orthorhombic LaIBr2 in #36, -1% uniaxial strain parallel to [100]
functional: HSE06+D3(BJ)
volume: 32 Å³/atom

TaAl2 in Pmmn
functional: HISS
volume: 17 Å³/atom

LiNbOsSn in F-43m
functional: HSE03
volume: 16 Å³/atom

monoclinic PdGeSe4 in #10
functional: optPBE-vdW
volume: 24 Å³/atom

GaAl2Bi3 in Imm2
functional: PET-OMat-S (machine-learned potential)
volume: 34 Å³/atom

cubic TiW2 in #227
functional: GGA-PBEsol
volume: 17 Å³/atom

trigonal CoCu2In2 in #156, under 16 GPa
functional: BLYP
volume: 15 Å³/atom

monoclinic GaBrI2 in #8
functional: LDA
volume: 34 Å³/atom

PInO3 in Cmc21
functional: r²SCAN
volume: 13 Å³/atom

Ir4Co in R-3m
functional: PET-OMat-S (machine-learned potential)
volume: 14 Å³/atom

cubic Ir2ZnGe in #225
functional: MACE-MPA-0 (machine-learned potential)
volume: 14 Å³/atom

Ni5Al in Cmmm, -1.5% uniaxial strain along [001]
functional: GGA-PBEsol
volume: 11 Å³/atom

HgZn4STe4 in R3m
functional: PET-MAD-S 1.6 (machine-learned potential)
volume: 28 Å³/atom

SrPt2B2N in I4/mmm, at 5 GPa
functional: r²SCAN
volume: 13 Å³/atom

Ag2HgSiTe4 in I-42m
functional: OFR2
volume: 31 Å³/atom

AlB2-type ScB2, -1.6% (0001) biaxial strain
functional: TM
volume: 10 Å³/atom
experiment: unstrained ScB2 (P6/mmm): volume = 10.08 Å³/atom (diffraction)